Calculated properties

* antimonselite (antimony selenide): DFT-PBEsol ε_inf 21.4 [measured: electronic permittivity 13.7 (along a, 300 K, infrared reflectance)]
* scheelite-type BaWO4 in I41/a: PBE+U ε_inf 3.38
* BaEr2ZnO5 in Pnma: DFT (LDA) ε_inf 4.60
* rocksalt rubidium iodide, on the r2SCAN+rVV10 structure: DFT-r2SCAN ε_inf 2.70 [measured: electronic permittivity 2.6 (NaCl type, infrared reflectivity oscillator fit)]
* chrysoberyl (beryllium aluminate): B3LYP ε_inf 2.93
* monoclinic bismuth iron molybdate: B3LYP ε_inf 4.91
* delafossite copper aluminum oxide in R-3m, no. 166, on the r2SCAN structure: DFT-PBEsol (remark: on the structure from r²SCAN) ε_inf 5.77 [measured: electronic permittivity 3.6 (single crystal, along c, refractive index from interference fringes)]
* Ba3MgSb2O9 in P63/mmc: HSE06+D3 ε_inf 3.58
* Cs2W3O12Te in P63, no. 173: HSEsol ε_inf 3.92
* GdScO3 in Pnma: revPBE ε_inf 4.95
* α-potassium nitrate in Pnma, no. 62: revPBE+D3 ε_inf 2.05
* Bi4Ge3O12 in I-43d: PBE0 ε_inf 3.86 [measured: electronic permittivity 4.33 (at room temperature, by infrared reflectivity, on a single crystal)]
* double perovskite strontium yttrium tantalate: r2SCAN0 ε_inf 3.68
* ilmenite-type magnesium titanate: PBE0 ε_inf 4.06
* ZnY2BaO5 in Pnma, no. 62: DFT (LDA) ε_inf 4.61
* chalcopyrite zinc tin phosphide in I-42d, no. 122: HSE06+D3 ε_inf 9.47 [measured: electronic permittivity 8.08 (chalcopyrite, 300 K)]
* CuBaB2O5 in C2, no. 5: DFT-HSE06 ε_inf 2.91
* chalcopyrite cadmium silicon arsenide: r2SCAN+D3 ε_inf 11.2 [measured: electronic permittivity 11.6 (in the basal plane)]
* α-tellurium dioxide in P41212, no. 92: PBE0 ε_inf 4.54 [measured: electronic permittivity 5.38 (alpha, tetragonal paratellurite, single crystal, along c, 300 K, FT-IR reflectance)]
* barium nickel fluoride (BaNiF4) in Cmc21, no. 36, on the r2SCAN structure: DFT-HSE06 (remark: on the structure from r²SCAN) ε_inf 2.40
* orthoferrite TbFeO3, on the r2SCAN+rVV10 structure: DFT-HSE06 (remark: on the structure from r²SCAN+rVV10) ε_inf 5.01 [measured: electronic permittivity 4.79 (orthorhombic perovskite, single crystal, along b, 300 K, infrared reflectivity fit)]
* orthorhombic copper germanate: BLYP (remark: it relaxed far from the starting structure) ε_inf 4.29 [measured: electronic permittivity 3 (along y)]
* ZnTa2O6 in P42/mnm: B3LYP ε_inf 4.73
* rocksalt cesium fluoride in Fm-3m, no. 225: DFT-PBE ε_inf 2.29 [measured: electronic permittivity 2.16 (293 K)]
* BiSbTeSe2 in R3m, no. 160: DFT-r2SCAN ε_inf 18.4 [measured: BiSbTeSe2 (alloy, R-3m): electronic permittivity 35 (in the basal plane, infrared reflectance and interference fringes)]
* CuPbAsS3 in Pmn21, no. 31: BLYP ε_inf 8.02
* rocksalt lead selenide in Fm-3m, no. 225: HSEsol ε_inf 18.1 [measured: electronic permittivity 25.2 (298 K)]
* α-tin selenide: DFT-HSE06 ε_inf 13.4 [measured: electronic permittivity 18 (single crystal, along b, 295 K, far-infrared reflectance)]
* barium manganite (BaMnO3) in P63mc, no. 186: RPBE ε_inf 5.38
* orthorhombic iodine, on the r2SCAN+rVV10 structure: r2SCAN+rVV10 with independent particles and HSE06's gap ε_inf 9.85
* rocksalt potassium chloride, on the r2SCAN+rVV10 structure: DFT-PBEsol (remark: on the structure from r²SCAN+rVV10) ε_inf 2.39 [measured: electronic permittivity 2.16]
* potassium periodate (KIO4) in I41/a, no. 88: PBE0 ε_inf 2.45